Relaxed structures from a DFT study of Pt on Zr's site in Pb2ZrTiO6 (R3m)

They can include metastable forms and reference structures, such as a clean host or a free molecule. Learned potentials proposed many of the starting structures, and made any amorphous part.

A periodic cell (O36Pb12PtTi6Zr5, charge -2), relaxed in r2SCAN with forces of up to 0.21 eV/Å left:
60
Lattice="5.7339 -6.621 -4.7477 -2.867 8.2762 -4.7477 5.7339 6.621 4.7477" pbc="T T T"
O 3.708 2.656 -7.372
Ti 2.846 1.651 -6.133
O 4.341 5.638 -5.311
O 7.173 5.825 -5.342
O 1.471 5.855 -5.279
O 5.547 -1.709 -5.215
O 4.284 0.901 -5.197
O 2.538 3.205 -5.039
Pb 5.856 3.322 -4.91
Pb 2.941 -1.617 -4.813
Pb 0.109 3.296 -4.797
Pb 5.815 -6.427 -4.666
Zr 5.799 0.011 -3.919
Zr 2.905 4.943 -3.874
Zr 8.671 5.026 -3.938
O 6.085 1.807 -3.059
O 7.004 4.293 -2.976
O 3.039 -3.161 -2.878
O 7.21 -1.031 -2.866
O 2.825 6.725 -2.856
O 1.371 9.022 -2.949
O 4.057 9.182 -2.888
O 4.23 -0.644 -2.77
O 4.304 3.975 -2.822
O 1.192 4.317 -2.814
O 8.56 6.716 -2.828
O 6.921 8.892 -2.731
Pb 0.227 6.754 -2.584
Pb 5.882 -3.285 -2.516
Pb 8.7 1.777 -2.494
Pb 5.934 6.684 -2.507
Pb 3.085 1.606 -2.404
Ti 5.869 3.399 -1.593
Ti 2.855 -1.69 -1.495
Ti 8.599 -1.587 -1.467
Ti 0.023 3.325 -1.489
Ti 2.953 8.224 -1.506
O 4.783 2.176 -0.847
O 7.437 2.716 -0.661
O 1.467 7.312 -0.648
O 2.661 9.896 -0.564
O 2.796 -0.061 -0.488
O 8.478 -0.042 -0.501
O 10.17 2.275 -0.471
O 1.441 2.612 -0.522
O 5.599 4.907 -0.468
O 7.106 7.261 -0.531
O 4.3 7.528 -0.523
O 4.427 12.307 -0.475
Pb 5.577 0.023 -0.125
Pb 2.931 4.863 -0.02
Pt 2.795 1.634 0.685
Zr 8.549 1.704 0.887
Zr 5.772 6.57 0.935
O 2.967 3.321 1.808
O 7.243 5.698 1.947
O 4.144 5.783 1.905
O 5.809 8.387 1.878
O 4.181 10.563 1.997
Pb 5.357 3.073 2.138

A periodic cell (O36Pb12PtTi6Zr5, charge -3, atomic moments summing to 0.9 μB), relaxed in r2SCAN with forces of up to 0.20 eV/Å left:
60
Lattice="5.7339 -6.621 -4.7477 -2.867 8.2762 -4.7477 5.7339 6.621 4.7477" pbc="T T T"
O 3.033 0.149 -7.647
O 4.067 2.681 -7.528
Ti 2.854 1.672 -6.229
O 7.131 5.8 -5.356
O 4.375 0.954 -5.328
O 4.35 5.653 -5.293
O 5.678 -1.667 -5.25
O 2.69 3.282 -5.231
O 1.443 5.909 -5.227
Pb 5.792 3.405 -4.912
Pb 0.033 3.307 -4.797
Zr 5.682 0.033 -3.884
Zr 2.893 4.955 -3.879
Zr 8.592 5.044 -3.928
Pt 0.44 10.148 -2.964
O 5.939 1.784 -2.878
O 1.256 4.261 -2.866
O 7.05 4.275 -2.874
O 1.477 8.427 -2.92
O 4.059 9.263 -2.889
O 4.144 -0.769 -2.846
O 7.148 -0.754 -2.774
O 4.286 3.984 -2.779
O 3.19 6.634 -2.804
O 7.114 8.977 -2.757
Pb 5.913 -3.384 -2.537
Pb 8.442 1.645 -2.493
Pb -0.045 6.634 -2.525
Pb 5.738 6.6 -2.457
Pb 2.884 1.677 -2.201
Ti 2.895 -1.716 -1.539
Ti 8.587 -1.591 -1.527
Ti -0.087 3.337 -1.536
Ti 5.726 3.335 -1.542
Ti 2.879 8.198 -1.503
O 1.363 2.559 -0.673
O 2.688 -0.107 -0.633
O 4.502 2.33 -0.598
O 7.274 2.641 -0.59
O 5.654 4.981 -0.573
O 4.415 7.555 -0.586
O 4.347 12.24 -0.607
O 8.448 0.012 -0.534
O 10.074 2.417 -0.536
O 1.551 7.277 -0.508
O 7.245 7.312 -0.543
O 2.719 9.865 -0.544
Pb 5.527 0.055 -0.113
Pb 2.698 4.852 -0.136
Pb 8.501 4.941 -0.061
Pb 0.411 0.302 -0.046
Zr 8.617 1.615 0.856
Zr 5.691 6.601 0.879
O 8.664 3.408 1.83
O 2.459 3.674 1.772
O 7.151 5.614 1.844
O 5.791 8.384 1.835
O 4.128 5.797 1.877
O 4.284 10.651 1.866
Pb 5.785 3.225 2.241

A periodic cell (O36Pb12PtTi6Zr5, charge -4), relaxed in r2SCAN with forces of up to 0.13 eV/Å left:
60
Lattice="5.7339 -6.621 -4.7477 -2.867 8.2762 -4.7477 5.7339 6.621 4.7477" pbc="T T T"
O 3.025 0.151 -7.656
O 3.387 2.873 -7.7
Ti 2.808 1.701 -6.285
O 1.487 5.787 -5.35
O 4.253 0.713 -5.289
O 4.352 5.645 -5.303
O 5.69 -1.78 -5.179
O 7.137 5.796 -5.239
O 2.695 3.155 -5.106
Pb 2.972 -1.478 -4.87
Pb 5.755 3.434 -4.867
Zr 5.834 0.059 -3.925
Zr 2.85 5.005 -3.878
Zr 8.629 5.013 -3.928
O 3.097 -3.239 -2.918
O 4.275 -0.825 -2.904
O 5.823 1.79 -2.872
O 1.287 4.153 -2.869
O 2.85 6.773 -2.873
O 1.642 9.222 -2.862
O 7.205 -0.872 -2.781
O 4.298 4.087 -2.827
O 4.123 9.21 -2.817
Pt -0.361 9.389 -2.808
O 7.077 4.309 -2.75
Pb 5.706 -3.03 -2.596
Pb 8.786 1.524 -2.453
Pb -0.152 6.74 -2.535
Pb 5.773 6.664 -2.502
O 6.822 8.838 -2.548
Pb 2.963 1.667 -2.377
Ti 2.84 -1.76 -1.585
Ti -0.019 3.374 -1.579
Ti 8.598 -1.654 -1.501
Ti 5.847 3.335 -1.547
Ti 2.898 8.239 -1.53
O 2.923 -0.105 -0.703
O 1.426 2.472 -0.733
O 10.14 2.265 -0.574
O 4.386 2.467 -0.647
O 7.211 7.177 -0.588
O 1.43 7.468 -0.593
O 4.363 7.538 -0.585
O 8.512 -0.002 -0.497
O 7.193 2.566 -0.521
O 5.539 4.908 -0.474
O 2.745 9.938 -0.507
O 4.409 12.316 -0.524
Pb 0.37 0.317 -0.286
Pb 2.932 4.388 -0.151
Pb 5.308 0.216 -0.137
Pb 5.815 9.867 -0.137
Zr 8.566 1.595 0.868
Zr 5.731 6.536 0.851
O 5.762 8.361 1.772
O 3.075 3.56 1.913
O 7.254 5.65 1.856
O 4.215 5.962 2.04
O 4.271 10.625 1.954
Pb 5.48 3.083 2.158

A periodic cell (O36Pb12PtTi6Zr5, charge -2), relaxed in r2SCAN with forces of up to 0.23 eV/Å left:
60
Lattice="5.7339 -6.621 -4.7477 -2.867 8.2762 -4.7477 5.7339 6.621 4.7477" pbc="T T T"
O 3.76 2.759 -7.564
Ti 2.831 1.664 -6.16
O 5.595 -1.572 -5.43
O 4.319 5.634 -5.36
O 1.453 5.801 -5.364
O 7.114 5.727 -5.272
O 4.241 0.937 -5.213
O 2.612 3.267 -5.155
Pb 0.043 3.361 -4.858
Pb 2.817 -1.54 -4.791
Pb 5.801 3.375 -4.831
Zr 5.779 -0.006 -3.931
Zr 2.921 5.011 -3.925
Zr 8.607 5.092 -3.915
O 1.97 9.302 -2.959
O 7.21 -1.104 -2.903
O 4.24 -0.856 -2.92
O 5.904 1.695 -2.869
O 1.16 4.374 -2.932
O 2.709 6.729 -2.872
O 7.086 8.913 -2.872
Pt -0.001 9.399 -2.91
O 4.351 4.12 -2.811
O 7.171 4.075 -2.8
O 8.677 6.76 -2.831
O 4.378 8.949 -2.72
Pb 8.445 1.929 -2.588
Pb 5.72 -3.225 -2.519
Pb 0.286 6.51 -2.494
Pb 5.764 6.881 -2.509
Pb 2.788 1.571 -2.295
Ti -0.118 3.318 -1.575
Ti 2.841 -1.71 -1.534
Ti 8.569 -1.59 -1.491
Ti 5.73 3.418 -1.543
Ti 2.933 8.283 -1.49
O 4.392 2.447 -0.694
O 1.358 2.614 -0.696
O 2.949 -0.069 -0.64
O 7.165 2.468 -0.561
O 1.412 7.445 -0.613
O 7.116 7.353 -0.568
O 8.541 -0.072 -0.528
O 10.073 2.418 -0.52
O 4.315 7.428 -0.532
O 2.769 9.859 -0.459
O 4.388 12.348 -0.485
O 5.731 4.903 -0.443
Pb 5.39 0.26 -0.269
Pb 2.839 4.387 -0.067
Pb 0.087 0.266 0.008
Zr 8.516 1.676 0.835
Zr 5.642 6.595 0.893
O 8.635 3.414 1.836
O 5.774 8.4 1.843
O 3.046 3.143 1.876
O 4.21 5.602 1.945
O 7.246 5.783 1.889
O 4.237 10.588 1.868
Pb 5.501 3.29 2.183

A periodic cell (O36Pb12PtTi6Zr5, charge -3, atomic moments summing to 0.9 μB), relaxed in r2SCAN with forces of up to 0.16 eV/Å left:
60
Lattice="5.7339 -6.621 -4.7477 -2.867 8.2762 -4.7477 5.7339 6.621 4.7477" pbc="T T T"
O 3.072 0.136 -7.624
O 3.561 2.835 -7.637
Ti 2.776 1.686 -6.219
O 1.491 5.803 -5.379
O 5.61 -1.689 -5.286
O 4.283 0.848 -5.305
O 4.343 5.619 -5.327
O 7.139 5.776 -5.27
O 2.649 3.184 -5.114
Pb 2.939 -1.536 -4.824
Pb 5.735 3.425 -4.825
Zr 5.825 0.05 -3.917
Zr 2.845 5.008 -3.888
Zr 8.6 5.054 -3.914
O 4.241 -0.801 -2.928
O 5.85 1.769 -2.869
O 1.195 4.23 -2.904
O 2.8 6.773 -2.9
O 1.796 9.281 -2.903
O 7.188 -0.987 -2.834
O 4.279 4.091 -2.821
O 7.056 4.276 -2.789
O 4.225 9.115 -2.784
Pt -0.184 9.491 -2.844
O 6.943 8.829 -2.678
Pb 5.719 -3.089 -2.561
Pb 8.758 1.686 -2.478
Pb -0.076 6.72 -2.482
Pb 5.721 6.717 -2.489
Pb 2.954 1.62 -2.342
Ti 2.832 -1.741 -1.557
Ti -0.026 3.383 -1.592
Ti 8.586 -1.621 -1.497
Ti 5.826 3.339 -1.536
Ti 2.903 8.266 -1.511
O 2.907 -0.1 -0.66
O 1.393 2.519 -0.729
O 4.393 2.452 -0.667
O 10.118 2.297 -0.564
O 7.219 2.545 -0.556
O 7.177 7.221 -0.579
O 1.415 7.444 -0.62
O 4.347 7.49 -0.579
O 8.5 -0.043 -0.524
O 5.583 4.898 -0.471
O 2.776 9.905 -0.487
O 4.424 12.291 -0.502
Pb 5.365 0.189 -0.151
Pb 0.304 0.35 -0.201
Pb 2.951 4.393 -0.108
Pb 5.736 9.902 -0.119
Zr 8.574 1.604 0.867
Zr 5.702 6.539 0.873
O 8.771 3.397 1.815
O 5.709 8.355 1.799
O 3.075 3.372 1.901
O 7.234 5.676 1.884
O 4.217 10.58 1.931
O 4.177 5.811 1.975
Pb 5.52 3.164 2.192

A periodic cell (O36Pb12PtTi6Zr5, charge -2), relaxed in r2SCAN with forces of up to 0.11 eV/Å left:
60
Lattice="5.7339 -6.621 -4.7477 -2.867 8.2762 -4.7477 5.7339 6.621 4.7477" pbc="T T T"
O 3.778 2.76 -7.556
Ti 2.845 1.657 -6.164
O 5.629 -1.604 -5.407
O 4.332 5.602 -5.369
O 1.461 5.759 -5.382
O 7.116 5.664 -5.283
O 4.251 0.898 -5.229
O 2.634 3.231 -5.12
Pb 0.08 3.359 -4.865
Pb 2.845 -1.53 -4.801
Pb 5.825 3.397 -4.837
Zr 5.796 0 -3.926
Zr 2.938 4.996 -3.923
Zr 8.628 5.093 -3.917
O 7.226 -1.092 -2.884
O 4.253 -0.864 -2.919
O 5.911 1.705 -2.884
O 1.181 4.366 -2.915
O 2.713 6.739 -2.915
O 1.988 9.318 -2.943
Pt 0.017 9.399 -2.877
O 4.373 4.136 -2.799
O 7.182 4.074 -2.793
O 8.673 6.756 -2.842
O 7.102 8.927 -2.836
O 4.392 8.945 -2.718
Pb 8.476 1.945 -2.624
Pb 5.738 -3.202 -2.537
Pb 0.291 6.501 -2.5
Pb 5.787 6.891 -2.529
Pb 2.836 1.54 -2.302
Ti -0.103 3.308 -1.578
Ti 2.857 -1.72 -1.538
Ti 8.586 -1.594 -1.502
Ti 5.753 3.393 -1.53
Ti 2.952 8.275 -1.49
O 4.4 2.434 -0.693
O 1.373 2.575 -0.704
O 2.958 -0.092 -0.625
O 7.175 2.434 -0.559
O 7.129 7.33 -0.574
O 1.433 7.399 -0.631
O 4.326 7.38 -0.552
O 8.559 -0.115 -0.495
O 10.091 2.393 -0.525
O 4.386 12.332 -0.509
O 5.751 4.865 -0.409
O 2.796 9.802 -0.408
Pb 5.423 0.238 -0.241
Pb 2.863 4.352 -0.091
Pb 0.138 0.289 -0.009
Zr 8.549 1.663 0.832
Zr 5.656 6.592 0.888
O 8.634 3.411 1.82
O 5.772 8.401 1.822
O 3.049 3.142 1.861
O 7.261 5.783 1.893
O 4.251 10.605 1.892
O 4.235 5.599 1.964
Pb 5.522 3.325 2.157

A periodic cell (O36Pb12PtTi6Zr5, charge -2), relaxed in r2SCAN with forces of up to 0.25 eV/Å left:
60
Lattice="5.7339 -6.621 -4.7477 -2.867 8.2762 -4.7477 5.7339 6.621 4.7477" pbc="T T T"
O 3.722 2.667 -7.309
Ti 2.842 1.637 -6.108
O 4.34 5.609 -5.314
O 1.48 5.8 -5.297
O 7.168 5.809 -5.344
O 5.548 -1.717 -5.221
O 4.261 0.863 -5.18
O 2.532 3.146 -4.962
Pb 5.878 3.288 -4.933
Pb 2.949 -1.635 -4.812
Pb 0.111 3.299 -4.812
Pb 5.832 -6.418 -4.62
Zr 8.667 5.016 -3.951
Zr 5.799 -0.001 -3.917
Zr 2.913 4.929 -3.883
O 6.033 1.802 -3.055
O 6.992 4.284 -2.981
O 1.371 9.047 -2.954
O 3.019 -3.174 -2.886
O 7.21 -1.035 -2.862
O 2.797 6.713 -2.854
O 4.058 9.164 -2.883
O 4.244 -0.683 -2.763
O 4.276 3.971 -2.773
O 1.172 4.327 -2.823
O 8.553 6.704 -2.828
O 6.936 8.887 -2.741
Pb 0.225 6.707 -2.583
Pb 5.913 -3.263 -2.534
Pb 8.718 1.769 -2.492
Pb 5.944 6.663 -2.513
Pb 3.124 1.624 -2.416
Ti 5.875 3.392 -1.588
Ti 2.861 -1.702 -1.498
Ti 8.611 -1.59 -1.468
Ti 0.025 3.315 -1.503
Ti 2.954 8.205 -1.505
O 4.806 2.169 -0.806
O 7.447 2.706 -0.671
O 1.444 7.324 -0.648
O 2.655 9.886 -0.566
O 2.843 -0.097 -0.472
O 8.481 -0.054 -0.499
O 10.169 2.266 -0.482
O 1.443 2.602 -0.546
O 5.603 4.895 -0.46
O 7.087 7.242 -0.538
O 4.28 7.502 -0.512
O 4.435 12.296 -0.46
Pb 5.571 0.004 -0.127
Pb 2.948 4.865 -0.034
Pt 2.783 1.616 0.667
Zr 8.549 1.695 0.887
Zr 5.781 6.558 0.944
O 2.944 3.313 1.778
O 4.142 5.771 1.91
O 5.799 8.384 1.867
O 7.252 5.701 1.96
O 4.171 10.551 1.993
Pb 5.356 3.032 2.106

A periodic cell (O78Pb26PtTi13Zr12), relaxed in r2SCAN:
130
Lattice="11.4679 -3.3105 4.7477 8.6009 1.6552 -9.4954 2.867 8.2762 9.4954" pbc="T T T"
O 9.955 2.444 -7.615
Ti 8.624 1.654 -6.252
O 7.177 0.802 -5.338
O 10.036 0.801 -5.318
O 12.924 0.838 -5.268
O 15.797 0.851 -5.337
O 8.617 3.286 -5.312
Pb 11.441 3.292 -4.776
Zr 11.488 -0.038 -3.86
Zr 17.221 0.01 -3.911
Zr 8.59 4.943 -3.862
O 13.007 -0.9 -2.858
O 15.72 -0.907 -2.885
O 18.705 -0.939 -2.887
O 5.727 1.748 -2.879
O 11.426 1.732 -2.879
O 17.184 1.742 -2.865
O 12.833 4.035 -2.869
O 7.067 4.078 -2.865
O 10.135 4.083 -2.881
Pb 8.619 1.562 -2.506
Pb 14.395 1.657 -2.426
Pb 11.407 6.646 -2.444
Ti 14.321 -1.654 -1.489
Ti 5.725 3.324 -1.518
Ti 11.496 3.294 -1.525
Ti 17.214 3.301 -1.511
O 2.839 -0.006 -0.561
O 8.604 0.003 -0.578
O 14.373 -0.012 -0.561
O 4.297 2.447 -0.584
O 12.91 2.45 -0.577
O 7.167 2.473 -0.557
O 10.039 2.475 -0.565
O 15.779 2.461 -0.558
O 18.652 2.48 -0.578
O 11.481 4.943 -0.574
O 17.203 4.965 -0.575
O 10.052 7.441 -0.57
O 12.902 7.434 -0.573
Pb 5.835 0.025 -0.042
Pb 11.411 0.031 -0.038
Pb 17.165 0.014 -0.044
Pb 8.601 4.872 -0.042
Pb 14.367 4.971 -0.021
Pt 8.61 1.649 0.642
Zr 2.917 1.625 0.906
Zr 14.315 1.655 0.9
Zr 11.441 6.569 0.869
O 7.2 0.805 1.772
O 10.04 0.82 1.762
O 8.635 3.293 1.776
O 11.439 -1.536 1.879
O 15.835 0.747 1.893
O 4.463 0.806 1.891
O 12.771 0.789 1.874
O 2.871 3.407 1.867
O 14.364 3.417 1.879
O 20.094 3.382 1.868
O 7.251 5.649 1.878
O 9.939 5.686 1.878
O 18.71 5.682 1.872
O 13.036 5.81 1.875
O 15.718 5.756 1.87
O 11.528 8.343 1.859
Pb 8.602 -1.337 2.22
Pb 5.991 3.143 2.242
Pb 11.184 3.137 2.221
Pb 14.439 -1.737 2.307
Pb 17.222 3.393 2.312
Pb 14.219 8.109 2.27
Pb 8.6 8.445 2.275
Ti 5.672 -0.053 3.282
Ti 11.551 -0.049 3.279
Ti 14.307 4.911 3.259
Ti 8.594 5.026 3.278
Ti 20.079 5.002 3.251
O 10.032 -0.802 4.159
O 12.905 -0.822 4.217
O 5.794 1.642 4.167
O 11.442 1.648 4.156
O 17.174 1.634 4.191
O 4.3 4.135 4.206
O 7.2 4.078 4.168
O 10.022 4.106 4.152
O 15.791 4.15 4.179
O 18.632 4.125 4.178
O 12.931 4.156 4.228
O 8.593 6.587 4.22
O 14.334 6.626 4.169
O 20.064 6.581 4.214
Pb 14.354 1.649 4.734
Pb 8.582 1.657 4.674
Pb 17.234 6.549 4.719
Pb 5.683 6.624 4.731
Pb 11.494 6.615 4.701
Zr 5.73 3.295 5.606
Zr 11.46 3.298 5.595
Zr 17.231 3.273 5.631
Zr 8.606 8.272 5.618
O 7.249 2.433 6.638
O 9.944 2.429 6.62
O 12.948 2.408 6.617
O 15.643 2.488 6.619
O 17.229 5.039 6.619
O 5.784 5.058 6.612
O 11.456 5.069 6.625
O 4.363 7.375 6.619
O 10.144 7.437 6.617
O 12.802 7.411 6.616
O 7.053 7.46 6.629
Pb 11.517 0.041 7.059
Pb 8.548 4.904 7.065
Pb 14.379 4.857 7.058
Ti 14.38 1.609 8
Ti 5.728 6.601 8.008
Ti 11.471 6.56 7.961
O 12.908 0.8 8.914
O 14.333 3.299 8.923
O 7.162 5.776 8.925
O 10.028 5.806 8.915
O 12.904 5.786 8.922
O 15.798 5.751 8.938
O 18.667 5.803 8.908
Pb 11.485 3.259 9.467
Pb 2.897 8.227 9.466
Zr 8.632 4.985 10.383
Zr 14.312 4.978 10.382
O 12.834 4.039 11.374
O 8.655 6.75 11.375

A periodic cell (O78Pb26PtTi13Zr12, charge +2, atomic moments summing to 1.8 μB), relaxed in r2SCAN:
130
Lattice="11.4679 -3.3105 4.7477 8.6009 1.6552 -9.4954 2.867 8.2762 9.4954" pbc="T T T"
O 10.017 2.369 -7.602
Ti 8.618 1.69 -6.246
O 9.986 0.753 -5.299
O 15.756 0.824 -5.329
O 7.126 0.934 -5.325
O 12.882 0.925 -5.26
O 8.696 3.327 -5.311
Pb 11.437 3.356 -4.774
Zr 17.229 0.062 -3.894
Zr 8.594 4.986 -3.853
Zr 11.485 0.01 -3.843
O 15.777 -0.955 -2.874
O 13.056 -0.791 -2.852
O 18.756 -0.829 -2.886
O 5.645 1.775 -2.87
O 7.127 4.018 -2.857
O 12.873 4.01 -2.856
O 10.183 4.195 -2.872
O 11.352 1.766 -2.847
O 17.113 1.777 -2.846
Pb 8.583 1.629 -2.529
Pb 14.383 1.704 -2.42
Pb 11.434 6.639 -2.439
Ti 14.325 -1.62 -1.478
Ti 11.496 3.33 -1.513
Ti 17.213 3.331 -1.496
Ti 5.693 3.363 -1.523
O 2.941 0.017 -0.552
O 8.778 0.083 -0.569
O 7.174 2.356 -0.57
O 12.858 2.433 -0.556
O 4.287 2.536 -0.559
O 18.614 2.451 -0.557
O 11.558 4.988 -0.579
O 10.005 7.418 -0.555
O 12.864 7.536 -0.552
O 14.431 0.026 -0.549
O 9.958 2.619 -0.529
O 15.733 2.572 -0.541
Pb 5.781 0.024 -0.066
Pb 11.445 0.027 -0.057
Pb 17.206 0.025 -0.052
Pb 8.594 4.935 -0.062
Pb 14.343 4.974 -0.027
Pt 8.615 1.669 0.654
Zr 2.918 1.653 0.916
Zr 14.328 1.669 0.902
Zr 11.431 6.6 0.88
O 7.294 0.714 1.698
O 10.061 0.97 1.713
O 8.417 3.268 1.711
O 5.732 -1.493 1.888
O 11.334 -1.48 1.861
O 12.785 0.774 1.878
O 4.533 0.904 1.88
O 15.885 0.861 1.932
O 2.788 3.419 1.888
O 14.236 3.437 1.883
O 20.011 3.422 1.892
O 9.985 5.569 1.863
O 7.31 5.741 1.889
O 15.745 5.695 1.899
O 18.744 5.794 1.879
O 13.045 5.883 1.884
O 11.434 8.362 1.886
Pb 14.445 -1.764 2.302
Pb 8.591 -1.491 2.288
Pb 5.857 3.277 2.304
Pb 11.429 3.251 2.304
Pb 17.239 3.422 2.311
Pb 14.192 8.17 2.286
Pb 8.577 8.496 2.278
Ti 5.658 -0.026 3.296
Ti 11.568 -0.038 3.293
Ti 14.339 4.957 3.268
Ti 20.08 5.018 3.253
Ti 8.617 5.069 3.296
O 9.992 -0.714 4.146
O 9.981 4.038 4.148
O 12.875 -0.881 4.224
O 17.302 1.641 4.212
O 5.864 1.675 4.16
O 11.518 1.658 4.173
O 4.285 4.093 4.182
O 15.735 4.08 4.2
O 7.169 4.182 4.172
O 12.851 4.216 4.175
O 18.599 4.223 4.193
O 8.708 6.615 4.238
O 14.393 6.633 4.192
O 20.121 6.653 4.172
Pb 8.601 1.704 4.658
Pb 14.364 1.68 4.747
Pb 17.238 6.605 4.728
Pb 5.692 6.651 4.732
Pb 11.526 6.672 4.698
Zr 5.742 3.325 5.619
Zr 11.461 3.321 5.617
Zr 17.24 3.309 5.649
Zr 8.613 8.295 5.629
O 9.992 2.388 6.636
O 15.722 2.396 6.63
O 7.299 2.543 6.645
O 13.018 2.522 6.627
O 5.676 5.093 6.621
O 11.359 5.093 6.646
O 17.142 5.066 6.643
O 12.876 7.327 6.627
O 7.106 7.411 6.64
O 4.418 7.51 6.639
O 10.21 7.565 6.641
Pb 11.515 0.068 7.066
Pb 8.556 4.924 7.066
Pb 14.389 4.949 7.059
Ti 14.364 1.666 8.007
Ti 5.727 6.617 8.016
Ti 11.473 6.571 7.956
O 12.884 0.905 8.933
O 8.689 3.348 8.932
O 14.432 3.335 8.942
O 7.131 5.748 8.942
O 12.872 5.753 8.924
O 18.621 5.763 8.926
O 10.008 5.92 8.941
O 15.747 5.88 8.947
Pb 11.467 3.31 9.467
Pb 2.899 8.244 9.471
Zr 8.608 5.009 10.392
Zr 14.316 5.003 10.389
O 12.858 4.038 11.385

A periodic cell (O78Pb26PtTi13Zr12, charge +4), relaxed in r2SCAN with forces of up to 0.13 eV/Å left:
130
Lattice="11.4679 -3.3105 4.7477 8.6009 1.6552 -9.4954 2.867 8.2762 9.4954" pbc="T T T"
O 10.098 2.264 -7.594
Ti 8.62 1.654 -6.233
O 9.959 0.707 -5.26
O 15.697 0.753 -5.338
O 7.11 0.977 -5.297
O 12.864 1.046 -5.257
O 8.756 3.319 -5.314
Pb 11.408 3.366 -4.8
Zr 17.23 0.044 -3.893
Zr 11.504 0.027 -3.844
Zr 8.565 4.961 -3.837
O 15.792 -1.018 -2.88
O 18.8 -0.77 -2.874
O 5.506 1.763 -2.878
O 10.198 4.24 -2.851
O 13.078 -0.768 -2.839
O 11.284 1.738 -2.77
O 17.051 1.755 -2.818
O 7.194 3.883 -2.819
O 12.901 3.941 -2.809
Pb 8.639 1.621 -2.534
Pb 14.413 1.644 -2.418
Pb 11.417 6.64 -2.434
Ti 5.64 3.38 -1.573
Ti 14.323 -1.647 -1.467
Ti 11.481 3.324 -1.495
Ti 17.219 3.323 -1.477
O 7.04 2.032 -0.616
O 4.202 2.677 -0.57
O 11.596 4.984 -0.563
O 3.226 -0.008 -0.481
O 8.963 0.049 -0.549
O 14.513 0.012 -0.535
O 12.787 2.403 -0.489
O 18.56 2.395 -0.504
O 15.692 2.641 -0.536
O 9.811 2.727 -0.476
O 9.983 7.364 -0.535
O 12.874 7.584 -0.495
Pb 5.713 0.013 -0.07
Pb 17.191 -0.019 -0.096
Pb 11.393 0.05 -0.061
Pb 8.598 4.913 -0.131
Pb 14.34 4.958 -0.007
Pb 11.455 9.836 -0.031
Pt 8.489 1.624 0.661
Zr 2.878 1.691 0.903
Zr 14.298 1.67 0.9
Zr 11.427 6.552 0.909
Zr 17.185 6.674 0.908
O 7.291 0.462 1.599
O 7.895 3.218 1.73
O 5.446 -1.387 1.833
O 10.024 1.182 1.79
O 11.254 -1.494 1.872
O 12.826 0.729 1.944
O 15.938 0.954 1.913
O 4.707 1.362 1.889
O 14.227 3.42 1.925
O 19.915 3.414 1.91
O 10.019 5.403 1.866
O 15.787 5.653 1.94
O 7.425 5.907 1.903
O 13.061 5.893 1.92
O 18.784 5.915 1.896
O 11.355 8.326 1.914
Pb 8.688 -1.616 2.237
Pb 14.453 -1.784 2.256
Pb 11.397 3.181 2.286
Pb 17.188 3.407 2.286
Pb 14.185 8.143 2.265
Pb 8.57 8.443 2.265
Pb 5.756 3.309 2.484
Ti 11.57 -0.066 3.305
Ti 5.713 -0.024 3.303
Ti 14.326 4.938 3.312
Ti 20.077 4.996 3.26
Ti 8.628 5.077 3.277
O 6.03 1.703 4.146
O 4.236 3.856 4.142
O 7.032 4.294 4.112
O 12.83 -0.998 4.229
O 9.963 -0.672 4.161
O 11.607 1.621 4.242
O 17.437 1.608 4.18
O 9.916 3.934 4.167
O 12.832 4.279 4.237
O 18.565 4.278 4.208
O 14.46 6.616 4.227
O 20.209 6.625 4.2
O 15.682 3.97 4.274
O 8.787 6.58 4.262
Pb 8.663 1.685 4.624
Pb 14.366 1.639 4.664
Pb 11.552 6.642 4.716
Pb 17.218 6.563 4.736
Pb 5.73 6.655 4.698
Zr 11.49 3.306 5.649
Zr 17.295 3.276 5.632
Zr 8.636 8.281 5.641
Zr 5.738 3.298 5.694
O 14.022 0.097 6.636
O 16.058 1.872 6.628
O 13.195 2.642 6.638
O 5.594 5.085 6.632
O 12.926 7.258 6.64
O 10.066 2.323 6.683
O 7.363 2.623 6.655
O 17.054 5.001 6.664
O 11.295 5.074 6.692
O 7.161 7.332 6.651
O 4.461 7.588 6.72
O 10.246 7.623 6.677
Pb 11.464 -0.031 7.038
Pb 14.336 5.031 7.038
Pb 8.611 4.917 7.06
Ti 14.288 1.641 8.006
Ti 5.744 6.575 8.013
Ti 11.484 6.618 7.999
O 14.59 3.268 8.941
O 7.11 5.653 8.931
O 12.837 5.671 8.947
O 18.599 5.693 8.926
O 12.87 0.961 8.98
O 8.781 3.363 8.969
O 15.743 5.906 8.982
O 9.942 6.11 8.998
Pb 11.424 3.295 9.473
Zr 14.347 4.977 10.388
O 12.904 3.97 11.39
